Benchmark for C5H8N2O2 (Pnma)

Volume: calculated: r2SCAN+rVV10 8.59 Å³/atom | measured: 9.17 Å³/atom (150 K, diffraction)